Simulation summary

Compound; Space group; System; Theory; Remark; Result; experiment
SrPbZr2O6; P4/mmm; -; optB88-vdW; doubtful; direction-averaged hole mass m_h (harmonic mean) 1.590 m_e; -
CrSSe; P3m1; -; rev-vdW-DF2; -; "unit-cell edge length a 3.382 Å; lattice parameter c 5.563 Å; density 4.913 g/cm³; ⟨d_NN⟩ 2.378 Å; minimum first-shell distance around Se 2.503 Å; largest Se–ligand distance in the first coordination shell 2.503 Å"; -
GeSi2O6; C222; 6 GPa; LDA; -; average electron effective mass 0.90 m_e; -
B1 silver monochloride; -; -; PBEsol; -; average volume per atom 20 Å³/atom; volume = 21.33 Å³/atom (diffraction)
Hf6CN5; P-3m1; uniaxial strain ∥ [1-100]: -1%; r²SCAN; -; "DOS within ~0.4 eV of E_F 0.263 states/eV per atom; strain energy per atom 1.512 meV per atom; σ (uniaxial, tension positive) -4.096 GPa"; -
LiAgCSe3; Cc; 6 GPa; PBEsol; -; theoretical band-gap energy 0.6 eV; -
ordered Mg0.5Cd0.5Te; P-4m2; -; PET-OMAD-S (machine-learned potential); -; energy relative to the R3m phase 1.09 meV per atom; -
B1 potassium fluoride; -; (111) plane strained biaxially by +1.2%; PBE0; -; theoretical minimum direct band gap 8.665 eV; unstrained KF (rock-salt, Fm-3m): band gap = 11.0 eV (approximate)
Ti2SnSiO8; Pmmm; -; PBEsol; -; average volume per atom 10 Å³/atom; -
GaAlNAs; R3m; -; rev-vdW-DF2; -; DOS within ~0.2 eV of E_F 0.235 states/eV per atom; -
ordered Zr0.5Ti0.5O2; Pc; (010) plane strained biaxially by -3.6%; LDA; -; theoretical minimum direct band gap 2.854 eV; unstrained Zr0.5Ti0.5O2 (alloy, Pbcn): band gap = 3.65 eV (diffuse reflectance at room temperature)
elemental chromium; I-43m; -; PBE; doubtful; maximum local spin moment 0.004 Bohr magnetons; Cr (bcc, Im-3m): ordered moment = 0.6 μB (for Cr, maximum of spin density wave)
rock-salt hafnium(IV) carbide; -; shear strain of +1.12% between the [001] and [110] directions; vdW-DF2; -; "DOS within ~0.2 eV of E_F 0.141 states/eV per atom; strain energy per atom 0.850 meV per atom; tangential stress 1.843 GPa"; -
caesium manganese fluoride; Pm-3m; cell parameters taken from RbMnF3; PBE+U; -; magnetic moment 0.0 μB per atom; -
In6P5As; C222; -; GFN1-xTB (tight binding); -; bulk modulus B 65 GPa; -
K2BaMgP2O8; P-3m1; -; r²SCAN; -; theoretical band-gap energy 6.3 eV; -
α-titanium; -; -; PBE; -; "DOS within ~0.2 eV of E_F 1.093 states/eV per atom; average electron speed at the Fermi level 2.709 10⁵ m/s"; -
TiPd6Ge3Si3; P-6m2; -; PET-OMat-S (machine-learned potential); -; formation energy from the elements -0.3 eV/atom; -
RuNiSn8; I-4c2; -; PBEsol; -; average volume per atom 22 Å³/atom; -
TaMnAl10; P312; -; SCAN; -; DOS within ~0.4 eV of E_F 0.263 states/eV per atom; -
CsSnIBr2; P4/mmm; uniaxial strain ∥ [110]: -1%; PBE; -; average volume per atom 44 Å³/atom; -
InAlPSb; P3m1; -; PBEsol; -; "unit-cell edge length a 4.248 Å; lattice parameter c 6.967 Å; density 4.492 g/cm³; ⟨d_NN⟩ 2.492 Å; minimum first-shell distance around Sb 2.634 Å; largest Sb–ligand distance in the first coordination shell 2.814 Å"; -
gallium monophosphide; R-3m; (11-20) plane strained biaxially by +2%; PBEsol; -; lowest zone-center optical phonon frequency (negative if imaginary) 73.27 cm^-1; -
InGaAlN3; P3m1; (0001) plane strained biaxially by +0.75%; PBEsol; -; theoretical minimum direct band gap 0.764 eV; -
VMnB4; Pmmm; (100) plane strained biaxially by +1.2%; PBE; -; "unit-cell edge length a 2.986 Å; b-axis lattice constant 3.041 Å; lattice parameter c 5.221 Å; density 5.223 g/cm³; ⟨d_NN⟩ 1.916 Å; minimum first-shell distance around Mn 2.297 Å"; -
InSb; R-3m; at 2 GPa; LDA; -; "DOS within ~0.2 eV of E_F 0.571 states/eV per atom; average electron speed at the Fermi level 11.73 10⁵ m/s"; -
chromium disulfide; Pa-3; -; r²SCAN; -; magnetic moment 0.7 μB per atom; -
inverse spinel dizinc stannate; Imma; -; r²SCAN; -; average electron effective mass 0.24 m_e; Zn2SnO4 (Fd-3m): electron mass = 0.23 m_e
Zn6SeTe5; Cmmm; -; PBEsol; -; DOS within ~0.4 eV of E_F 0.447 states/eV per atom; -
vanadium(II) selenide; Cmcm; -; HSE06; -; theoretical band-gap energy 2.2 eV; -
In3Al3P4As2; Cm; (010) in-plane biaxial strain of +1.6%, no out-of-plane cell relaxation; HSE06@PBE; -; theoretical band-gap energy 1.9 eV; -
TaSbS5; Pm; -; PBE; -; "density 3.011 g/cm³; ⟨d_NN⟩ 2.321 Å; unit-cell edge length a 6.785 Å; b-axis lattice constant 3.755 Å; lattice parameter c 10.17 Å; angle between the a and c axes of the conventional cell 99.72 deg"; -